We ran MS-PBEl on ZrRh8 (I4/mmm) and found that its average volume per atom is 14.4 Å³ per atom.

We ran DFT-PBEsol on Mg2 O6 Ti1 Zr1 (No. 123) and found that its average volume per atom is 12.4 Å³ per atom.

We ran SevenNet-l3i5+D3(BJ) (machine-learned potential) on C1 Cd1 Cl1 K1 O3 (No. 187) and found that its average volume per atom is 16.6 Å³ per atom.

We ran DFT (r2SCAN) on As4 Ga4 In3 Sb3 (No. 160) and found that its average volume per atom is 27.9 Å³ per atom.

We ran DFT (r2SCAN) on As1 Se3 Sn2 Te1 (No. 5) and found that its average volume per atom is 28.8 Å³ per atom.

We ran DFT (r2SCAN) on Se1 Sn3 Te2 (No. 164) and found that its average volume per atom is 30.5 Å³ per atom.

When B2 LuZn (Pm-3m) (-2.4% biaxial strain in the (001) plane) is calculated with DFT (r2SCAN), the average volume per atom is 20.3 Å³ per atom. Measurements on unstrained LuZn (Pm-3m) find a volume of 21.27 Å³/atom (diffraction).

When Ga5 N3 P2 (No. 160) (biaxial ε∥ = +1.5%, (0001) plane) is calculated with DFT (r2SCAN), the average volume per atom is 15.0 Å³ per atom.

When C3 Hf2 O1 Ti2 (No. 166) (at 15 gigapascals) is calculated with DFT-PBEsol, the average volume per atom is 10.4 Å³ per atom.

We ran r2SCAN+D3(BJ) on Fe1 Nb2 S6 (No. 8) (Cm ordering, 67% unlike pairs) and found that its average volume per atom is 18.2 Å³ per atom.

We ran PET-OMat-S (machine-learned potential) on Au3 Ni3 Sn2 (No. 6) (biaxial ε∥ = +0.8%, (001) plane) and found that its average volume per atom is 16.3 Å³ per atom.

When Cd6 Hg1 Se5 Te2 (No. 160) is calculated with DFT (r2SCAN), the average volume per atom is 30.7 Å³ per atom.

We ran MACE-MPA-0 (machine-learned potential) on As1 Bi1 Cs3 Li2 Rb1 (No. 156) and found that its average volume per atom is 42.6 Å³ per atom.

We ran DFT-PBEsol on Cd1 Hg2 S2 Se1 (No. 160) (biaxial ε∥ = -0.75%, (0001) plane) and found that its average volume per atom is 26.2 Å³ per atom.

We ran MACE-MPA-0 (machine-learned potential) on Au3 Ti1 (No. 221) and found that its average volume per atom is 17.8 Å³ per atom.

When Al3 Pt2 Ta1 (No. 123) is calculated with DFT-PBEsol, the average volume per atom is 15.0 Å³ per atom.

We ran DFT-PBEsol on Ca1 O8 S2 Sr1 (No. 148) (under uniaxial strain of -1.6% in the [0001] direction) and found that its average volume per atom is 12.7 Å³ per atom.

When Ni3 P2 (No. 115) is calculated with DFT-PBEsol, the average volume per atom is 11.9 Å³ per atom.

We ran hybrid DFT (HSE06) on F6 Ir1 Na2 (No. 162) (at 10 gigapascals) and found that its average volume per atom is 11.7 Å³ per atom.

When Co1 In1 Ru1 Zr1 (No. 216) is calculated with hybrid DFT (HSE06), the average volume per atom is 15.8 Å³ per atom.

When Au2 Mo1 O4 (No. 227) is calculated with PET-OMAD-S (machine-learned potential), the average volume per atom is 14.5 Å³ per atom.

When Lu2 Nb1 O8 V1 (No. 119) is calculated with MACE-MPA-0 (machine-learned potential), the average volume per atom is 13.8 Å³ per atom.

When Os3Ge (Pm-3m) is calculated with DFT (r2SCAN) (remark: doubtful), the average volume per atom is 14.4 Å³ per atom.

We ran DFT-PBEsol on 2H-ZnS and found that its average volume per atom is 19.2 Å³ per atom. Experiment gives it a volume of 19.81 Å³/atom (diffraction).